DFT results

1. Ag1 La1 O2 (R-3m): DFT-PBE theoretical energy band gap 1.69 eV
2. ordered Hf0.5Zr0.5VSiGe (Pmm2), -1.5% axial strain in the [001] direction: DFT-PBEsol volume 15.8 A^3/atom
3. Co3NiSi8 (Pm-3m), +2.4% uniaxial strain along [001]: DFT-PBE theoretical energy band gap 0.00 eV
4. hexagonal GeO2, under an applied pressure of 4.5 GPa: DFT-PBEsol (remark: without LO-TO splitting) ω_max(Γ) 893 cm⁻¹ [experimental value: GeO2 (P3121) at ambient pressure: highest zone-centre phonon 960 cm⁻¹ (Raman)]
5. ScAlO3 (C2/m), +0.8% biaxial strain in the (001) plane: DFT-PBEsol distance from Sc to its farthest first-shell neighbor 2.181 Å, relative change in the (001) interplanar spacing -0.467 %
6. Cu2 Mn1 Sn1 (Ama2): DFT-PBEsol (remark: not the ground state) volume 14.0 A^3/atom [experimental value: Cu2 Mn1 Sn1 (Fm-3m): volume 14.72 Å³/atom (diffraction)]
7. Cl6 K2 W1 (Fm-3m), biaxially strained by +1% in the (001) plane, cell otherwise fixed: SevenNet-0 (machine-learned potential) E(ε) − E(0) 0.464 meV/atom, ⟨σ_∥⟩ (tension positive) 0.256 GPa
8. B2AlP2Sb (P3m1): DFT-PBE (remark: without LO-TO splitting) ω_max(Γ) 738 cm⁻¹
9. Co1 Ni3 Si4 (Pm), +1% (100) biaxial strain: PET-MAD-S 1.6 (machine-learned potential) volume 11.9 A^3/atom
10. γ-GaSe (R3m), +1% (0001) biaxial strain: PBE+D3(BJ) relative change in the (0001) interplanar spacing -0.675 %
11. cubic CsPbBr3 (Pm-3m): HSEsol theoretical energy band gap 2.37 eV
12. rutile SnO2, +0.5% (001) biaxial strain: DFT-PBEsol harmonic average of the effective mass of holes over crystal directions 1.439 m₀
13. Co3 Ge1 Si2 Zr3 (P-62m): WC (remark: doubtful: it includes the strain energy of another functional's geometry) formation energy per atom -0.78 eV atom⁻¹
14. C1 Li2 O3 (C2/m): rSCAN (remark: doubtful: it includes the strain energy of another functional's geometry) formation energy per atom -1.93 eV atom⁻¹ [experimental value: C1 Li2 O3 (monoclinic, C2/c): formation enthalpy -2.095 eV/atom]
15. 1T-CrSe2: DFT (r2SCAN) magnetic moment per atom 0.77 Bohr magnetons per atom
16. cinnabar-type HgO, +0.75% (0001) biaxial strain: PBE+D3(BJ) theoretical energy band gap 1.21 eV [experimental value: unstrained HgO (Pnma): band gap 1.9 eV (powder)]
17. ordered Hg0.25Zn0.75S0.75Se0.25 (P3m1), +1% axial strain in the [1-100] direction: MACE-MPA-0 (machine-learned potential) E(ε) − E(0) 0.460 meV/atom, σ (uniaxial, tension positive) 0.652 GPa
18. h-BN (P63/mmc): rev-vdW-DF2 theoretical energy band gap 3.53 eV [experimental value: band gap 6.4 eV (hexagonal, approximate)]
19. Br1 K1 O3 (R3m), -1% (0001) biaxial strain: GLLB-SC electron effective mass m* 0.95 m₀
20. 2H-BaCoO3 (P63/mmc), -1% (0001) biaxial strain: PBE+rVV10L magnetic moment per atom 0.20 Bohr magnetons per atom
21. Mo3ReS8 (P-6m2), +4.5% shear strain between [1-100] and [11-20]: GFN1-xTB (tight binding) N(E) within ~0.4 eV of E_F 0.208 states/eV per atom, E(ε) − E(0) 4.189 meV/atom, shear component of the stress tensor 1.668 GPa
22. Ag5 Pd1 Sn2 (Pmm2): DFT-PBE a 4.808 Å, lattice constant b 5.935 Å, cell parameter along the c axis 5.271 Å, volumetric mass density 9.750 g/cm3, average nearest-neighbor distance 2.907 Å
23. Li4 Mg1 (C2/m), -1.5% (001) biaxial strain: rev-vdW-DF2 volume 20.1 A^3/atom
24. B4 Hf3 N1 Zr2 (R3m), using the Hf3Zr2C4N cell parameters: DFT-PBEsol N(E) within ~0.2 eV of E_F 0.346 states/eV per atom
25. Pb1 Si1 Sn2 (R3m), uniaxial [0001] strain of +2%, laterally clamped: r2SCAN+D3(BJ) N(E) within ~0.2 eV of E_F 0.103 states/eV per atom
26. Cu1 Fe11 O16 (C2): PBE+U formation energy per atom -1.60 eV atom⁻¹
27. As1 Nb1 O6 Pb2 (Pmm2): DFT-PBEsol formation energy per atom -1.71 eV atom⁻¹
28. Cu1 Li1 O1 (Cmme): GW (G₀W₀@LDA) theoretical E_g^dir 2.438 eV
29. AlVGe2 (R3m): DFT (LDA) (remark: doubtful: it includes the strain energy of another functional's geometry) formation energy per atom 0.14 eV atom⁻¹
30. Pb3 Se4 Sn1 (Cmmm), biaxially strained by +1.5% in the (001) plane, cell otherwise fixed: GFN1-xTB (tight binding) E(ε) − E(0) 7.716 meV/atom, ⟨σ_∥⟩ (tension positive) 3.196 GPa
31. C3 Ge2 (R3m), -2% (0001) biaxial strain: rVV10 a 2.865 Å, cell parameter along the c axis 47.54 Å, volumetric mass density 5.346 g/cm3, average nearest-neighbor distance 1.797 Å, shortest Ge–neighbor distance in the first coordination shell 1.861 Å, distance from Ge to its farthest first-shell neighbor 2.551 Å
32. IrO2, sheet, +1% biaxial strain in its plane: DFT (r2SCAN) (remark: without LO-TO splitting) ω_max(Γ) 549 cm⁻¹